Ge7C [Imm2]; PBEsol; lattice constant a: 3.820 Å; lattice constant b: 24.99 Å; lattice constant c: 6.602 Å
Pt [Fm-3m]; r2SCAN; lattice constant a: 3.944 Å; density: 21.13 g/cm³; mean distance to the nearest neighbour: 2.788 Å; mean distance from Pt to its 12 nearest neighbours: 2.788 Å; vs lab value: a = 3.924 Å (cubic), density 21.45 g/cm³ (pure)
Ca2Ru2O7 [I41/amd]; r2SCAN; lattice constant a: 7.199 Å; lattice constant c: 10.18 Å
Ga2In3PSb4 [Imm2], point defect Sn_Sb (site 1 of 4), 1 of 12 replaced; r2SCAN; lattice constant a: 4.388 Å; lattice constant b: 4.423 Å; lattice constant c: 31.56 Å; mean distance from the doped site to its 4 nearest neighbours: 2.629 Å; change in volume per atom: 0.016 %
1:2 ordered perovskite Ta2CaBa3O9; HSE06; lattice constant a: 5.901 Å; lattice constant c: 7.297 Å; vs lab value: a = 5.903, c = 7.274 Å (powder, time-of-flight neutron diffraction)
AlGa3P3Sb [Pmm2]; r2SCAN; lattice constant a: 3.980 Å; lattice constant b: 3.984 Å; lattice constant c: 11.24 Å
OsHCl6 [C2/m], Mn substituting for Os, 1 in 4; r2SCAN+rVV10; lattice constant a: 6.162 Å; lattice constant b: 10.42 Å; lattice constant c: 6.043 Å; mean distance from the doped site to its 6 nearest neighbours: 2.262 Å; change in volume per atom: -0.692 %
Zn2Cd2S3Se [R3m]; r2SCAN; lattice constant a: 4.022 Å; lattice constant c: 39.77 Å
Pd4Sr2PSb3 [P-4m2], point defect Bi_Sb (4-fold site), 1 of 12 replaced; r2SCAN; lattice constant a: 4.609 Å; lattice constant c: 10.54 Å; mean distance from the doped site to its 4 nearest neighbours: 2.675 Å; change in volume per atom: 0.545 %
Zn3Sr4F14 [P-62m], point defect Cl_F (site 4 of 4), 1 of 28 replaced; r2SCAN; lattice constant a: 6.837 Å; lattice constant c: 7.153 Å; mean distance from the doped site to its 3 nearest neighbours: 2.267 Å; change in volume per atom: 2.734 %
Sb2Te5 [C2/m]; rVV10; lattice constant a: 15.16 Å; lattice constant b: 4.260 Å; lattice constant c: 9.079 Å; density: 5.657 g/cm³; mean distance to the nearest neighbour: 2.979 Å; β of the conventional cell: 118.0 °
AlAgMg2S4 [I-42m]; r2SCAN; lattice constant a: 5.718 Å; lattice constant c: 10.75 Å
IrSF, point defect Ni_Ir in a sheet, 1 of 12 replaced; r2SCAN; lattice constant a: 3.344 Å; height between the outermost atoms: 2.362 Å; mean distance from the doped site to its 6 nearest neighbours: 2.221 Å; change in area per atom: -0.445 %
TaCaN2 [R-3m]; r2SCAN; lattice constant a: 3.169 Å; lattice constant c: 16.68 Å; density: 8.552 g/cm³; mean distance to the nearest neighbour: 2.240 Å; mean distance from Ca to its 6 nearest neighbours: 2.430 Å
fluorite-type Sn2Pt, point defect Al_Pt, 1 of 8 replaced; r2SCAN; lattice constant a: 6.518 Å; mean distance from the doped site to its 8 nearest neighbours: 2.865 Å; change in volume per atom: 1.516 %
tetragonal HfSrO3, point defect K_Sr, 1 of 6 replaced; r2SCAN; lattice constant a: 5.767 Å; lattice constant c: 8.295 Å; change in volume per atom: 0.844 %
Pd6Sn2Te [P-62m]; r2SCAN; lattice constant a: 7.454 Å; lattice constant c: 3.244 Å
Sr5Si2As [Fmmm], point defect Ge_As, 1 of 4 replaced; r2SCAN; lattice constant a: 11.49 Å; lattice constant b: 11.49 Å; lattice constant c: 15.45 Å; mean distance from the doped site to its 10 nearest neighbours: 3.499 Å; change in volume per atom: 0.677 %
PtNi3La2Ge4 [C222], point defect Si_Ge (site 1 of 3), 1 of 12 replaced; r2SCAN; lattice constant a: 5.945 Å; lattice constant b: 5.957 Å; lattice constant c: 9.886 Å; mean distance from the doped site to its 4 nearest neighbours: 2.355 Å; change in volume per atom: -0.513 %
Al4RuTaTi2 [Pmm2], vanadium at the Ta position, 1 of 4 replaced; r2SCAN; lattice constant a: 3.871 Å; lattice constant b: 3.942 Å; lattice constant c: 8.093 Å; mean distance from the doped site to its 12 nearest neighbours: 2.762 Å; change in volume per atom: -0.950 %
NiCoTaSi3 [R3m], point defect In_Si (next to 3 Co and 1 Ni), 1 of 12 replaced; r2SCAN; lattice constant a: 3.887 Å; lattice constant c: 19.72 Å; mean distance from the doped site to its 4 nearest neighbours: 2.477 Å; change in volume per atom: 3.255 %
InCo4S8 [F-43m]; r2SCAN; lattice constant a: 9.713 Å
PdPt2Ge [Fmmm], point defect Cu_Pt (13-fold site), 1 of 16 replaced; r2SCAN; lattice constant a: 7.667 Å; lattice constant b: 7.759 Å; lattice constant c: 8.068 Å; mean distance from the doped site to its 13 nearest neighbours: 2.784 Å; change in volume per atom: -0.660 %
RbCsTe3 [Cc], point defect Sb_Te (5-fold site), 1 of 18 replaced; PBEsol; lattice constant a: 8.428 Å; lattice constant b: 11.74 Å; lattice constant c: 8.294 Å; mean distance from the doped site to its 2 nearest neighbours: 2.802 Å; change in volume per atom: 0.551 %